DFT results

Task: estimate the DFT (PBEsol) result for cadmium metaniobate (CdNb2O6) (C2/m, #12) (-3.6% biaxial strain parallel to (001)).
Answer: average volume per atom 12.7 Å3/atom

Task: estimate the DFT (r2SCAN) result for Y4N2STe2 (C2/m) (+0.8% uniaxial strain along [001]).
Answer: ΔE vs. the undeformed cell 0.206 meV atom⁻¹ and σ_uniaxial (tensile > 0) 0.398 GPa

Q: What does DFT (r2SCAN) give for V2NbGa2 (P4/mbm, #127) (-0.8% uniaxial deformation along [110])?
A: The average volume per atom is 14.8 Å3/atom.

Task: estimate the MACE-MPA-0 (machine-learned potential) result for FePtAuCu (I-4m2, #119) (remark: without LO-TO splitting).
Answer: highest phonon wavenumber at q = 0 (without LO–TO splitting) 201 1/cm

Task: estimate the PET-OMat-S (machine-learned potential) result for CoPtNi2Cu4 (I4mm).
Answer: formation energy 0.04 eV atom⁻¹

Q: What does DFT (PBEsol) give for EuCd2 (Imma, #74)?
A: The density of states N(E) averaged over approximately E_F ± 0.4 eV is 2.084 states/eV per atom, the spin polarization P close to the Fermi level is 73.46 %, the VRH shear modulus G is 22.35 GPa, the isotropic Young's modulus in the Voigt–Reuss–Hill (VRH) scheme is 56.49 GPa, the highest spin magnetic moment among all atomic sites is 6.877 Bohr magnetons and the Voigt-Reuss-Hill Poisson ratio ν_VRH is 0.264.

Task: estimate the PET-OMat-S (machine-learned potential) result for Ti5Ru3 (P4/mmm, #123) (+0.8% biaxial strain parallel to (100)).
Answer: ΔE vs. the undeformed cell 2.068 meV atom⁻¹ and ⟨σ_∥⟩ (tension positive) 2.690 GPa

Q: What does hybrid DFT (HSE06) give for Sc2CuGeO5 (P3m1)?
A: The calculated energy band gap is 0.00 eV.

Task: estimate the DFT (PBEsol) result for LaSO (Cmce) (-3.6% biaxial strain in the (010) plane).
Answer: electron effective mass 0.65 m₀

Q: What does r2SCAN+rVV10 give for tetrafluorobenzene (C6H2F4) (P21/c, #14) (P = 2 GPa)?
A: The average volume per atom is 9.6 Å3/atom.
As measured, C6H2F4 (P21/c) at ambient pressure has a volume of 11.81 Å³/atom (173 K, diffraction).

Task: estimate the DFT (r2SCAN) result for MgMn4Se2Te3 (I-4m2).
Answer: ρ 4.366 g cm⁻³, average nearest-neighbour interatomic distance 2.654 Å, lattice parameter a 4.404 Å, c-axis lattice parameter 30.77 Å and average of the 4 shortest interatomic distances from the Mg site 2.775 Å

Q: What does PBEsol+DMFT give for delafossite PdCoO2 (sheared by +1.2% between the [1-100] and [0001] axes)?
A: The maximum dynamically screened moment of a d shell in the paramagnetic state is 0.076 Bohr magnetons, the largest instantaneous d-electron local moment is 1.038 Bohr magnetons and the mass enhancement m*/m is 1.233.

Q: What does DFT (LDA) give for MnFeNi4Ga2 (P4/mmm, #123)?
A: The magnetization M is 0.86 μB per atom.

Q: What does DFT (r2SCAN) give for FePd8 (I4/mmm, #139) (↑↓↑↓ spin stacking of (110) planes)?
A: The magnetization M is 0.00 μB per atom.

Q: What does hybrid DFT (HSE06) give for Cd2GeO4 (I-42d)?
A: The calculated minimum direct energy gap is 2.700 eV.

Q: What does rev-vdW-DF2 give for SrGaSiH (P3m1) (-1.2% biaxial strain in the (10-10) plane)?
A: The average volume per atom is 18.2 Å3/atom.
In the lab, unstrained SrGaSiH (P3m1) shows a volume of 19.00 Å³/atom (diffraction).

Task: estimate the r2SCAN50 result for KB3S5 (P1).
Answer: calculated energy band gap 6.27 eV

Task: estimate the MACE-MPA-0 (machine-learned potential) result for Ca2AgHgAs2 (P-6m2).
Answer: formation energy -0.61 eV atom⁻¹

Q: What does DFT (LDA) give for HgVS2 (Pmc21, #26) (ferromagnetic) (remark: doubtful: it includes the strain energy of another functional's geometry)?
A: The formation energy is -0.84 eV atom⁻¹.

Q: What does MACE-MPA-0 (machine-learned potential) give for Ag2HgGeO4 (Ama2, #40)?
A: The average volume per atom is 16.1 Å3/atom.

Task: estimate the DFT (r2SCAN) result for BaNiS2O8 (R-3, #148) (in the unit cell of BaNiSe2O8).
Answer: power reflection coefficient at 589 nm 7.299 %, refractive index n (λ = 589 nm) 1.740, 589 nm extinction coefficient 0.000, refractive index n (λ = 193 nm) 1.853 and 193 nm extinction coefficient 0.072

Q: What does rev-vdW-DF2 give for CdI2-type vanadium(IV) telluride (↑↓↑↓ spin stacking of (10-10) planes)?
A: The magnetization M is 0.00 μB per atom.

Q: What does hybrid DFT (HSE06) give for BaMgAg2V2O8 (P-3, #147)?
A: The calculated energy band gap is 4.38 eV.

Q: What does SCAN give for Mo2IrO6 (P-3m1, #164) (P = 10 GPa) (remark: not the ground state)?
A: The magnetization M is 0.43 μB per atom.